Simulation summary

DD-r2SCANH run on Ca4NSbTe (Cmcm, No. 63) finished: calculated smallest direct gap = 2.084 eV
HSE06 run on Al3PAs2 (Imm2), +3% biaxial strain in the (001) plane finished: calculated smallest direct gap = 2.373 eV
PBEsol run on BaMg2As2 (I4/mmm) finished: calculated smallest direct gap = 0.851 eV
evGW@r2SCAN run on magnesium metastannate (MgSnO3) (R32, No. 155) finished: calculated smallest direct gap = 5.205 eV
r2SCAN+D3(BJ) run on La4Se3O4 (Amm2, No. 38), -2.4% biaxial strain in the (010) plane, other dimensions held finished: calculated smallest direct gap = 1.502 eV [experiment: unstrained La4Se3O4 (Amm2): band gap = 1.89 eV (diffuse reflectance)]
HSE06 run on Al2BP2As (I-4m2, No. 119), -2.4% biaxial strain in the (001) plane finished: calculated smallest direct gap = 1.621 eV
PBEsol run on ordered ZnS0.25Se0.75 (I-42m, No. 121), +2% uniaxial strain along [001] finished: calculated smallest direct gap = 1.364 eV
LDA run on La6Cu2SiGeSe14 (P3), -1.2% uniaxial strain along [1-100] finished: calculated smallest direct gap = 1.425 eV
GW (G0W0 from HSE06) run on MgPbSn2Te4 (P2/m, No. 10) finished: calculated smallest direct gap = 0.641 eV
PBEsol+D3 run on Na2Mg2PBi (P4mm, No. 99) finished: calculated smallest direct gap = 0.446 eV
WC run on dreyerite (bismuth vanadium tetraoxide), -0.8% biaxial strain in the (001) plane finished: calculated smallest direct gap = 2.421 eV
DD-RSH-CAM run on ordered CsAcSe0.5S1.5 (Pm, No. 6), +0.8% uniaxial strain along [100] finished: calculated smallest direct gap = 4.268 eV
LDA run on gallium(II) oxide (GaO) (I4/mmm, No. 139) finished: calculated smallest direct gap = 1.720 eV
HSE06 run on Al7As4Sb3 (R3m, No. 160) finished: calculated smallest direct gap = 1.244 eV
HISS run on CuFe2IO6 (R3) finished: calculated smallest direct gap = 3.292 eV, largest spin moment on one atom = 4.121 μB
HSE06 run on barium hydride nitride (Ba2NH) (R3m, No. 160) finished: calculated smallest direct gap = 2.362 eV
rVV10 run on Ca2CdIBr5 (Cm) finished: calculated smallest direct gap = 2.508 eV
HSE06 run on Rb2TlI3 (Immm, No. 71), +0.75% biaxial strain in the (001) plane finished: calculated smallest direct gap = 4.218 eV, energy relative to the unstrained cell = 0.327 meV/atom, mean in-plane stress, positive in tension = 0.139 GPa
DD-PBE0 run on ordered Ba0.5Ca0.5HfO3 (Imm2, No. 44) finished: calculated smallest direct gap = 6.303 eV
PBE0 run on strontium orthogermanate (Sr2GeO4) (Ama2, No. 40) finished: calculated smallest direct gap = 5.695 eV
r2SCAN0 run on ordered Cs1.5Rb0.5AuP (Pm, No. 6) finished: calculated smallest direct gap = 2.269 eV
HSE06 run on RbCa2Cl5 (Immm, No. 71), at 3 GPa finished: calculated smallest direct gap = 6.246 eV
r2SCAN+rVV10 run on Ga2Al3As5 (Imm2) finished: calculated smallest direct gap = 1.725 eV
PBEsol run on GeS2 (P3121) finished: calculated smallest direct gap = 1.827 eV